Simulation summary

compound	space group	system	method	remark	result	measured
HfO$_{6}$RuSr$_{2}$	I4/m, tetragonal	sheared by +2.25% between the [110] and [001] axes	GGA-PBE	doubtful: the cells may differ in a second way, such as a distortion that only some of them made, so their differences needn't come from the stated change	density of states within about 0.2 eV of the Fermi level 0.284 states/eV per atom; spin polarisation near the Fermi level -98.94 %; energy relative to the unstrained cell 0.532 meV/atom; shear stress 1.177 GPa	-
Fe$_{2}$Li$_{5}$Ni$_{5}$O$_{12}$	C2, monoclinic	-	r²SCAN	-	largest spin moment on one atom 4.030 μB	-
L12 Pt$_{3}$Sc	Pm$\bar{3}$m, cubic	-	LDA	doubtful: it includes the strain energy of another functional's geometry	formation energy -1.04 eV per atom	formation enthalpy -380 kJ/mol
AuBiCl$_{4}$	Cmmm, orthorhombic	-	PBE+D3(BJ)	-	formation energy -0.68 eV per atom	-
ordered Ta$_{0.5}$Nb$_{0.5}$C	P$\bar{6}$, hexagonal	-	r²SCAN	-	volume 12.2 Å³ per atom	-
Bi$_{4}$GeSnTe$_{8}$	-	freestanding sheet, uniaxial strain ε$_{yy}$ = +3%, y in-plane and ⊥ shortest lattice vector	GGA-PBE	-	computed smallest direct gap 0.855 eV	-
ordered Mo$_{0.5}$W$_{0.5}$S$_{2}$	P$\bar{6}$m2, hexagonal	biaxially strained by -1% in the (0001) plane	GFN1-xTB (tight binding)	doubtful: it relaxed to a cell whose proportions differ from the given one's by over 8%; without LO-TO splitting	highest zone-center phonon 451 cm⁻¹	-
cubic Ba$_{2}$BiO$_{6}$Ta	-	under uniaxial strain of -2% in the [001] direction	GGA-PBE	-	density 7.820 g/cm³; mean distance to the nearest neighbour 2.233 Å; shortest distance from O to its first shell of neighbours 1.975 Å; longest distance from O to its first shell of neighbours 2.009 Å; mean transverse strain 0.432 %	-
BiO$_{6}$Pb$_{2}$Ta	R$\bar{3}$, rhombohedral	-	PBE0@PBE	-	computed smallest direct gap 3.640 eV	-
Mg3ZnO4	R-3m	-	r²SCAN+D4	-	volume 9.3 Å³ per atom	-
TaSi3C4	P3m1	-	GFN1-xTB (tight binding)	-	density of states within about 0.4 eV of the Fermi level 0.310 states/eV per atom	-
Mg$_{2}$O$_{3}$Zn	Immm, orthorhombic	(010) plane strained biaxially by -2.4%, remaining dimensions unchanged	PBE0@PBE	-	computed band gap 5.92 eV	-
Cu$_{2}$O$_{4}$SnZn	P4mm, tetragonal	at a pressure of 3 GPa	r²SCAN+D3(BJ)	-	lattice constant a 3.798 Å; lattice constant c 6.997 Å; density 6.174 g/cm³; mean distance to the nearest neighbour 1.973 Å; shortest distance from Zn to its first shell of neighbours 1.988 Å; longest distance from Zn to its first shell of neighbours 1.988 Å	-
ordered Ga$_{0.5}$Al$_{0.5}$N	P3m1, trigonal	biaxially strained by -2.4% in the (10$\bar{1}$0) plane	PET-MAD-S 1.6 (machine-learned potential)	-	volume 10.5 Å³ per atom	-
Cd$_{3}$S$_{5}$SeZn$_{3}$	P3m1, trigonal	-	Stillinger-Weber (force field)	without LO-TO splitting	highest zone-center phonon 447 cm⁻¹	-
Ga3Sc2AlPN5	P3	+4.5% biaxial strain in the (11-20) plane, other dimensions held	LDA	-	hole mass (harmonic mean over directions) 0.468 m_e	-
Cs4SnS4	P-43m	+1.5% uniaxial strain along [110], other dimensions held	HSE06@PBE	-	computed smallest direct gap 3.160 eV	-
CuNbO$_{3}$	R$\bar{3}$c, rhombohedral	under uniaxial strain of -2% in the [11$\bar{2}$0] direction	GGA-PBE	doubtful: the gap is so narrow that the bands may be inverted	hole mass (harmonic mean over directions) 2.566 m_e	-
cubic chromium mononitride	-	-	PET-OMat-S (machine-learned potential)	not the ground state	longitudinal speed of sound in a polycrystal 7.827 km/s; transverse speed of sound in a polycrystal 4.672 km/s; elastic Debye temperature 745.9 K	-
ordered Ge$_{0.8125}$Si$_{0.1875}$	Cm, monoclinic	under uniaxial strain of -1% in the [010] direction	GGA-PBE	-	lattice constant a 26.48 Å; lattice constant b 4.001 Å; lattice constant c 6.999 Å; density 4.625 g/cm³; mean distance to the nearest neighbour 2.454 Å; shortest distance from Si to its first shell of neighbours 2.431 Å	-
RbBrF$_{6}$ (rubidium hexafluorobromate(V))	R$\bar{3}$, rhombohedral	using the CsBrF$_{6}$ cell parameters	SevenNet-l3i5 (machine-learned potential)	without LO-TO splitting	highest zone-center phonon 530 cm⁻¹	unstrained RbBrF6 (R-3): highest zone-centre phonon 564 cm⁻¹ (powder, Raman spectroscopy at room temperature)
BGaN$_{3}$Y	Cmcm, orthorhombic	-	rev-vdW-DF2	-	formation energy -0.65 eV per atom	-
C$_{2}$NbSi	R3m, rhombohedral	-	PET-OMAD-S (machine-learned potential)	-	shear modulus (Hill average) 76.77 GPa; Young's modulus (Hill average) 203.8 GPa; elastic constant C11 334.5 GPa; elastic constant C12 105.2 GPa; elastic constant C13 130.0 GPa; elastic constant C33 374.2 GPa	-
GeN$_{4}$Pb$_{2}$Zr	Cm, monoclinic	biaxially strained by -2% in the (100) plane	GGA-PBEsol	-	longest distance from N to its first shell of neighbours 2.310 Å; strain normal to the (100) plane 1.943 %	-
NbGe$_{2}$ (niobium digermanide)	I4/mmm, tetragonal	-	SevenNet-l3i5 (machine-learned potential)	-	lowest optical phonon at the zone centre (negative if imaginary) 130.9 cm⁻¹	-
HfS$_{2}$Se$_{2}$Sn	P3m1, trigonal	biaxially strained by -1.5% in the (0001) plane	GGA-PBEsol	-	computed smallest direct gap 1.048 eV	-
Cu$_{2}$GaInO$_{4}$	P2/m, monoclinic	-	r²SCAN+rVV10	-	computed band gap 0.87 eV	-
hexagonal sodium antimonide	-	(0001) plane strained biaxially by +1.6%, remaining dimensions unchanged	GGA-PBEsol	-	energy relative to the unstrained cell 2.542 meV/atom; mean in-plane stress, positive in tension 0.889 GPa	-
TaW3Se8	Pmm2	+1.5% biaxial strain in the (010) plane	PBE+D3(BJ)	-	volume 20.7 Å³ per atom	-
NaCl-type scandium monosulfide	-	-	LDA	-	volume 16.5 Å³ per atom	volume 17.23 Å³/atom (diffraction)
Ge$_{3}$SiSn$_{2}$	P3m1, trigonal	-	GFN1-xTB (tight binding)	-	volume 26.5 Å³ per atom	-
ordered Ta$_{0.5}$Nb$_{0.5}$N	P321, trigonal	under uniaxial strain of +0.75% in the [1$\bar{1}$00] direction	GGA-PBEsol	-	density of states within about 0.4 eV of the Fermi level 0.123 states/eV per atom; energy relative to the unstrained cell 0.795 meV/atom; uniaxial stress, positive in tension 3.181 GPa	-